{"compound": "orthorhombic MoNb", "space_group": "#65", "system": "(100) surface, 11.3-Å-thick slab", "method": "DFT (PBE)", "work function [eV]": 3.73}
{"compound": "tetragonal In4PSb3", "space_group": "#115", "system": "neutral antisite Sb on the In sublattice (next to 2 P and 2 Sb), 32-atom cell, chemical potentials of the pure elements", "method": "DFT-LDA", "remark": "doubtful: it includes the strain energy of another functional's geometry", "formation energy [eV]": 1.38}
{"compound": "monoclinic HZO", "space_group": "#11", "method": "DFT (PBEsol)", "lattice constant a [Å]": 5.153, "lattice constant b [Å]": 3.570, "lattice constant c [Å]": 7.137}
{"compound": "rhombohedral potassium bismuthate", "space_group": "#167", "method": "vdW-DF", "volume [Å³/atom]": 16.4}
{"compound": "tetragonal HfOSi", "space_group": "#129", "system": "(100) surface, 4.9-Å-thick slab", "method": "DFT (PBEsol)", "mean distance to the nearest neighbour [Å]": 2.202, "distance between the film's outermost nuclei [Å]": 3.710, "shortest distance between two atoms [Å]": 2.006}
{"compound": "Ta2Se3S", "space_group": "P3m1", "method": "r2SCAN meta-GGA", "density of states within about 0.4 eV of the Fermi level [states/eV per atom]": 0.463}
{"compound": "AlWCN", "space_group": "P3m1", "method": "DFT (PBE)", "elastic Debye temperature [K]": 443.4}
{"compound": "monoclinic CoGeNiSi", "space_group": "#4", "system": "(100) surface, 13.5-Å-thick slab", "method": "DFT (PBEsol)", "mean distance to the nearest neighbour [Å]": 2.321, "distance between the film's outermost nuclei [Å]": 12.36, "shortest distance between two atoms [Å]": 2.265}
{"compound": "brookite (titanium dioxide)", "system": "(010) surface, 4.6-Å-thick slab", "method": "DFT (PBEsol)", "ionization energy [eV]": 8.09, "observed": "TiO2 (phase not stated): ionisation energy = 7.3 eV"}
{"compound": "infinite-layer CaCuO2", "system": "substitutional Sb on the Ca site, substitution level 1/8", "method": "DFT (PBE)", "density of states within about 0.4 eV of the Fermi level [states/eV per atom]": 0.177}
{"compound": "cubic Co2GeMn", "space_group": "#225", "method": "DFT (PBE)", "density of states within about 0.4 eV of the Fermi level [states/eV per atom]": 0.373, "spin polarisation near the Fermi level [%]": 68.25, "largest spin moment on one atom [μB]": 2.937, "observed": "ordered moment = 3.25 μB (for Mn, XMCD)"}
{"compound": "rhombohedral Cd4Te5Zn", "space_group": "#160", "system": "(11-20) surface, 6.8-Å-thick slab", "method": "DFT (PBEsol)", "electron affinity [eV]": 3.71}
{"compound": "Ge4Si3C", "space_group": "P3m1", "system": "(11-20) surface, 5.6 Å film", "method": "DFT-LDA", "work function [eV]": 4.92}
{"compound": "L12 FeNi3", "system": "(111) surface, 6.0-Å-thick slab", "method": "DFT (PBEsol)", "work function [eV]": 5.16}
{"compound": "monoclinic As3PTa2", "space_group": "#12", "method": "MACE-MPA-0 (machine-learned potential)", "shear modulus (Hill average) [GPa]": 77.39, "Young's modulus (Hill average) [GPa]": 197.2, "highest zone-centre vibration of the computed cell [cm⁻¹]": 278.7}
{"compound": "orthorhombic iron diantimonide", "space_group": "#58", "system": "(001) surface, 6.2-Å-thick slab", "method": "DFT (PBEsol)", "remark": "doubtful", "work function [eV]": 4.33}
{"compound": "trigonal Al2AsInP2", "space_group": "#156", "system": "(11-20) surface, 6.0-Å-thick slab", "method": "MACE-MPA-0 (machine-learned potential)", "surface energy [J/m2]": 0.65}
{"compound": "monoclinic AsCd2P3", "space_group": "#5", "method": "DFT (PBEsol)", "shear modulus (Hill average) [GPa]": 25.87, "Young's modulus (Hill average) [GPa]": 66.41, "highest zone-centre vibration of the computed cell [cm⁻¹]": 441.3, "energy of mixing from CdAs2 and CdP2 in the I4122 structure [meV/atom]": 10.94, "Poisson's ratio (Hill average)": 0.283, "longitudinal speed of sound in a polycrystal [km/s]": 4.200}
{"compound": "hexagonal AgAl2CuO4", "space_group": "#187", "system": "(11-20) surface, 5.8-Å-thick slab", "method": "SevenNet-l3i5 (machine-learned potential)", "surface energy [J/m2]": 1.03}
{"compound": "Sb4SeTe5", "space_group": "P2/m", "system": "sheet, 2 layers", "method": "RPBE+D3", "remark": "doubtful", "hole mass (harmonic mean over directions) [m_e]": 0.377}
{"compound": "orthorhombic BrClN2Ti2", "space_group": "#25", "method": "PBE+D3(BJ)", "volume [Å³/atom]": 17.3}
{"compound": "NiAl", "space_group": "P213", "system": "(110) surface, 9.8 Å film", "method": "DFT (PBE)", "mean distance to the nearest neighbour [Å]": 2.402, "distance between the film's outermost nuclei [Å]": 9.224, "shortest distance between two atoms [Å]": 2.395}
{"compound": "orthorhombic HfO8TiV2", "space_group": "#71", "method": "DFT (PBEsol)", "density [g/cm³]": 5.991, "mean distance to the nearest neighbour [Å]": 1.939, "lattice constant a [Å]": 5.933, "lattice constant b [Å]": 6.493, "lattice constant c [Å]": 6.566, "mean distance from Ti to its 6 nearest neighbours [Å]": 1.961}
{"compound": "monoclinic CdSe2Te2Zn3", "space_group": "#6", "system": "substitutional In on the Zn site (site 3 of 3), substitution level 1/12", "method": "DFT (PBEsol)", "substitution energy [eV]": 1.14}
{"compound": "4H-silicon carbide", "system": "neutral F interstitial defect, 32-atom supercell, C-rich conditions", "method": "PET-MAD-S 1.6 (machine-learned potential)", "formation energy [eV]": 1.20}
{"compound": "tetragonal silver gallium telluride", "space_group": "#122", "system": "(110) surface, 8.9-Å-thick slab", "method": "HSE06 hybrid DFT", "ionization energy [eV]": 5.67}
{"compound": "monoclinic HfO4Sn", "space_group": "#13", "method": "r2SCAN meta-GGA", "remark": "doubtful: it includes the strain energy of another functional's geometry", "formation energy [eV/atom]": -2.84}
{"compound": "Fe2CoPd", "space_group": "P4/mmm", "system": "(110) surface, 5.7 Å film", "method": "DFT (PBE)", "remark": "doubtful: it includes the strain energy of another functional's geometry", "surface energy [J/m2]": 1.94}
{"compound": "W4Mo", "space_group": "C2/m", "method": "DFT (PBE)", "volume [Å³/atom]": 16.1}
{"compound": "CuPt-ordered AsIn2P", "system": "(11-20) surface, 4.2-Å-thick slab", "method": "DFT (PBE)", "electron affinity [eV]": 3.63}
{"compound": "scheelite-type INaO4", "system": "(001) surface, 14.7-Å-thick slab", "method": "SCAN", "ionization energy [eV]": 8.70}
{"compound": "half-Heusler PtSnZr", "method": "HSE06 hybrid DFT", "computed smallest direct gap [eV]": 2.163}